| Crystal | Symmetry | System | Theory | Remark | Result | experiment |
|---|---|---|---|---|---|---|
| LiYPtPb | F4̄3m | - | DFT (LDA) | - | heat of formation -0.82 eV atom⁻¹ | - |
| rhombohedral tungsten disulphide | - | sheared by +1.5% between the [11̄00] and [112̄0] axes | r²SCAN+D3(BJ) | - | elastic strain energy 1.257 meV/atom; τ 1.485 GPa | - |
| AlB4N5 | I-4m2 | at 2.5 GPa | DFT-HSE06 | - | calculated electronic band gap 4.65 eV | - |
| BaSrCaAs2 | Cmc21 | - | DFT-PBEsol | doubtful | ε∞ (isotropic average) 8.365; directionally averaged long-wavelength refractive index 2.892 | - |
| Li₂MgGeSeS₃ | P1 | - | DFT-r2SCAN | - | mean Se–neighbor distance (4 nearest neighbors) 2.505 angstrom | - |
| ordered Ba₀.₅Ca₀.₅CuP | P3̄m1 | - | DFT-r2SCAN | - | calculated electronic band gap 0.00 eV | - |
| NbIrTiAl | F4̄3m | - | DFT-PBEsol | not the ground state | net magnetization 0.50 Bohr magnetons per atom | - |
| rhombohedral aluminium carbide | R3̄m | - | DSH | - | calculated electronic band gap 2.33 eV | band gap = 2.3 eV (single crystal, optical absorption) |
| CeLiGe | P63/mmc | - | GAM | doubtful | volume per atom 23.9 Å3/atom | - |
| Cs2TlVSe4 | I-42m | -0.75% uniaxial strain along [110] | DFT (LDA) | - | volume per atom 31.9 Å3/atom | - |
| ordered Sc₀.₆Ga₀.₂Al₀.₂N | I4mm | - | DFT-PBEsol | - | calculated electronic band gap 0.25 eV | - |
| KN3 | R-3m | +2.25% shear strain between [1-100] and [11-20] | DFT-PBEsol | - | elastic strain energy 0.190 meV/atom; τ 0.134 GPa | - |